{"formula": "rutile germania", "case": "biaxially strained by +2.25% in the (001) plane, cell otherwise fixed", "xc": "DFT-PBE", "calculated energy gap [eV]": 0.86, "observed": "unstrained GeO2 (rutile, P42/mnm): band gap 4.68 eV"}
{"formula": "Co2NiSi6", "sg": "P-3m1, #164", "case": "-0.5% biaxial strain parallel to (0001)", "xc": "GFN1-xTB (tight binding)", "atomic volume [Å³ per atom]": 13.9}
{"formula": "ordered Sn0.5Ge0.5O2", "sg": "Cmmm, #65", "xc": "GLLB-SC", "calculated minimum direct band gap [eV]": 2.420}
{"formula": "CuSbS2O8", "sg": "Pm, #6", "case": "-0.8% biaxial strain parallel to (001)", "xc": "DFT-PBEsol", "atomic volume [Å³ per atom]": 12.7}
{"formula": "Ga2AlNP2", "sg": "Imm2, #44", "xc": "DFT-PBE", "atomic volume [Å³ per atom]": 17.1}
{"formula": "L12 Au3Ni", "sg": "Pm-3m, #221", "xc": "SevenNet-0 (machine-learned potential)", "atomic volume [Å³ per atom]": 16.4}
{"formula": "In7P5As2", "sg": "R3m, #160", "case": "+1.2% uniaxial deformation along [0001]", "xc": "MACE-MPA-0 (machine-learned potential)", "total energy per atom referenced to zero strain [meV/atom]": 1.122, "uniaxial tensile stress (negative in compression) [GPa]": 1.088}
{"formula": "Ge2SbGaS5", "sg": "P3m1, #156", "xc": "r2SCAN+rVV10", "remark": "doubtful: the gap is so narrow that the bands may be inverted", "mh* (harmonic average over directions) [m_0]": 0.473}
{"formula": "In3GaSbAs3", "sg": "Pm, #6", "case": "-2.25% biaxial strain parallel to (001)", "xc": "DFT-PBE", "unit-cell edge length a [Å]": 7.023, "b-axis lattice constant [Å]": 4.264, "unit-cell edge length c [Å]": 7.715, "density ρ [g cm⁻³]": 5.467, "average distance from each atom to its closest neighbor [Å]": 2.601, "distance from arsenic to the closest atom in its first coordination shell [Å]": 2.497}
{"formula": "SrC2N2S2", "sg": "C2/c, #15", "case": "-1.6% uniaxial deformation along [010]", "xc": "PET-OMat-S (machine-learned potential)", "atomic volume [Å³ per atom]": 19.9, "observed": "unstrained SrC2N2S2 (C2/c): volume 19.12 Å³/atom (diffraction)"}
{"formula": "Zr6GaAl5", "sg": "C2/m, #12", "xc": "DFT-PBEsol", "average nearest-neighbor distance at the 12-coordinate Zr site [Å]": 2.978}
{"formula": "simple cubic bismuth", "xc": "DFT-PBE", "density ρ [g cm⁻³]": 9.855, "average distance from each atom to its closest neighbor [Å]": 3.278, "unit-cell edge length a [Å]": 3.278, "average nearest-neighbor distance at the 6-coordinate Bi site [Å]": 3.278, "observed": "Bi (A7, R-3m): density 9.8 g/cm³ (293 K)"}